Simulation summary

CHGNet 0.3.0 (machine-learned potential) predicts that Ni3Ga (I4/mmm) (remark: doubtful: it relaxed to a cell whose proportions differ from the given one's by over 8%) has a mean atomic volume of 11.4 Å^3/atom.
DFT-r2SCAN predicts that Lu2Cu2SrPbSe6 (Amm2) has a ΔHf of -1.45 eV per atom.
DFT-PBEsol predicts that InAl4N2As3 (I-4m2) has an incompressibility of 95 GPa.
SCAN predicts that Na2H4InO4F (P4/nmm) (remark: doubtful: it includes the strain energy of another functional's geometry) has a ΔHf of -1.58 eV per atom.
DFT-r2SCAN predicts that Ba3Nb2SnO9 (P-3m1) (-2% biaxial strain in the (10-10) plane) has a mean atomic volume of 13.6 Å^3/atom.
mBEEF predicts that ScFeC2 (P4/nmm) (remark: doubtful) has a ΔHf of -0.29 eV per atom.
DFT-HSE06 predicts that Cd3Be2Se4Te (Imm2) has a calculated band gap of 1.57 eV.
DFT-r2SCAN gives ordered Cd0.75Mg0.25S0.75Te0.25 (P3m1) (at p = 4 GPa) a lattice parameter a of 4.151 Å, a lattice parameter c of 13.54 Å, a volumetric mass density of 4.811 g/cm³, an avg. NN distance rNN of 2.501 Å and an average of the 4 shortest interatomic distances from the Mg site of 2.449 Å.
DFT-PBEsol predicts that ordered Mg0.25Zn0.75Se0.5Te0.5 (Cmmm) (remark: without LO-TO splitting) has a highest phonon wavenumber at q = 0 (without LO–TO splitting) of 246 1/cm.
DFT (LDA) gives KNp2S6 (Immm) (remark: doubtful: it includes the strain energy of another functional's geometry) a ΔHf of -1.16 eV per atom.
DFT-HSE06 predicts that SrCuCrS3 (P21/m) (moments aligned ↑↑↓↓) (remark: doubtful: the k-mesh, or the interpolation on it, may be too coarse) has an E − E(FM start) of 64.63 meV per Cr atom.
HSE06+D3(BJ) predicts that NiNb2S4Se2 (C2/m) has a DOS within ~0.2 eV of EF of 0.140 states/eV per atom.
DFT-HSE06 gives K3TeO3F3 (R3) ((0001) plane strained biaxially by +1.5%) a lattice parameter a of 6.386 Å, a lattice parameter c of 15.09 Å, a volumetric mass density of 3.271 g/cm³, an avg. NN distance rNN of 2.154 Å, a shortest F–X distance (X in the first shell) of 2.015 Å and a distance from F to its farthest first-shell neighbor of 2.015 Å.
MACE-MPA-0 (machine-learned potential) predicts that Ca7Bi3O2 (I4/mmm) has a ΔHf of -1.60 eV per atom.
DFT-r2SCAN predicts that Hf3Nb2O10 (R-3m) has a mean atomic volume of 10.5 Å^3/atom.
rVV10 predicts that GeH3Cl (Cmc21) (at p = 4 GPa) has an electron effective mass of 0.44 m0.
DFT-r2SCAN gives ordered Ta0.5Nb0.5Co2Mo (P-4m2) ((001) plane strained biaxially by +1.5%) a mean atomic volume of 13.5 Å^3/atom.
PET-OMat-S (machine-learned potential) predicts that BeCo2Si (P4/mmm) has a ΔHf of -0.52 eV per atom.
HSE06+D3 predicts that GeCl3F3Si (C2/m) (at 2 GPa) has a mean atomic volume of 21.0 Å^3/atom.
DFT-PBEsol gives Co2Pt2NiAl (C2/m) a net spin moment of 0.61 Bohr magnetons per atom.
revTPSS gives ordered GeTe0.5S1.5 (C2) (+1% [010] uniaxial strain) a mean atomic volume of 25.4 Å^3/atom.
DFT-PBEsol predicts that ScBN2 (P3m1) (remark: doubtful) has an electron effective mass of 0.94 m0.
r2SCAN+rVV10 gives CsMg3ZnPAs2 (Pmm2) ((010) plane strained biaxially by -1%) a strong-absorption edge at α = 10 × 10⁴ cm⁻¹ of 2.698 eV, a power reflection coefficient at 589 nm of 27.53 %, an index of refraction at 589 nm of 3.201, an extinction coefficient κ (λ = 589 nm) of 0.142, an index of refraction at 193 nm of 1.183 and an extinction coefficient κ (λ = 193 nm) of 2.120.
DFT-HSE06 predicts that Heusler MnPd2In ((001) plane strained biaxially by +3%, remaining dimensions unchanged) has a net spin moment of 1.18 Bohr magnetons per atom.
DFT-HSE06 gives YBO2Se (Cmc21) (+2.4% uniaxial strain along [010]) a lattice parameter a of 5.598 Å, a unit-cell parameter b of 16.96 Å, a lattice parameter c of 4.158 Å, a volumetric mass density of 3.545 g/cm³, an avg. NN distance rNN of 1.826 Å and a shortest O–X distance (X in the first shell) of 1.323 Å. As measured, YBO2Se (Cmc21) has a = 5.662, b = 16.586 Å (on the paper's own axes).
GW (G₀W₀@r2SCAN) predicts that ordered Cd0.375Hg0.625O (P1) has a calculated band gap of 1.47 eV.
PBEsol+SOC predicts that Ce2MnRuSi2 (P-4m2) has a DOS within ~0.2 eV of EF of 1.767 states/eV per atom.
PET-MAD-S 1.6 (machine-learned potential) predicts that In8Al2As8BiSb (Pm) has a mean atomic volume of 28.9 Å^3/atom.
DFT-PBEsol predicts that beta-CsPbBr3 ((001) plane strained biaxially by +2.4%, remaining dimensions unchanged) has a calculated smallest direct gap of 1.711 eV.
DFT-HSE06 predicts that Ti2V3Rh (R-3m) (on the lattice of Hf2V3Rh) has an elastic constant C33 of 231.6 GPa, an elastic constant C44 of 79.48 GPa, a VRH Poisson's ratio of 0.284, a longitudinal sound velocity vl (polycrystalline) of 6.013 km s⁻¹, an aggregate shear-wave velocity VS of 3.300 km s⁻¹ and a Debye temperature from elastic constants of 434.4 K.
PBE0 predicts that Li2ZnGeS4 (I-42m) has a calculated band gap of 4.12 eV. In the lab, Li2ZnGeS4 (β, monoclinic, Pc) shows a band gap of 3.49 eV.
DFT (LDA) predicts that Si2H2Cl4 (P21/c) (+0.5% [001] uniaxial strain) has an electron effective mass of 1.63 m0.